Computed values

Within r2SCAN meta-GGA, La4AlN3 (I4mm) is found to have a cell volume per atom of 20.9 Å3/atom. Within r2SCAN meta-GGA, the (110) facet of Ba2RhH6 (I4/mmm) is found to have a surface energy σ of 0.44 J/m². Within r2SCAN+rVV10, RaBa(O2)2 (Pnma) is found to have a volumetric mass density of 6.89 g cm⁻³, an energy relative to competing phases of 17 meV/atom and an atomization energy per atom of 4.61 eV per atom. Sc5Os4Ga (Cmmm) was studied in r2SCAN meta-GGA, where its magnetic moment equals 0.00 μB per atom. Within HSE06 hybrid DFT, Mg3WO6 (I4/mmm) is found to have a calculated bandgap of 1.42 eV. Sr2ZnTaO5F (Pc) (ion: Mn2+) was studied in a hybrid's calculation of manganese's light (HSE06 ΔSCF on r2SCAN+U's structure, scaled to measurement), where its Eem(Mn²⁺) equals 1.58 eV. Within r2SCAN meta-GGA, CsLuHf2O6 (P-31m) is found to have a calculated Eg^dir of 4.95 eV. Sr3Pr4O9 (C2/m) was studied in HSE06 hybrid DFT (remark: 4f levels left out), where its calculated Eg^dir equals 4.18 eV. Within HSE06 hybrid DFT, Ba2CdHfO5 (Pnma) is found to have a calculated Eg^dir of 3.50 eV. InSiAsO6 (P312) was studied in HSE06 hybrid DFT, where its cell volume per atom equals 9.9 Å3/atom. Within r2SCAN+U, Ba2NiNbO6 (P63mc) (remark: the crystal is unstable) is found to have an O2 release energy of 1.09 eV per molecule. Bi2Ti2O7 (Ima2) was studied in r2SCAN meta-GGA, where its cell volume per atom equals 13.0 Å3/atom. Within DD-r2SCANH with spin-orbit coupling, K4Mg2SiAs4 (I-42m) is found to have a calculated bandgap of 2.59 eV. MgBe2H6 (Ibam) was studied in r2SCAN meta-GGA, where its shear elastic modulus equals 10 GPa and its elastic modulus equals 26 GPa. NaIn2AlF6 (Fm-3m) was studied in r2SCAN meta-GGA, where its volumetric mass density equals 4.57 g cm⁻³, its energy relative to competing phases equals 49 meV/atom and its atomization energy per atom equals 4.34 eV per atom. Nb6AgBi (Cmcm) was studied in r2SCAN meta-GGA, where its magnetic moment equals 0.00 μB per atom.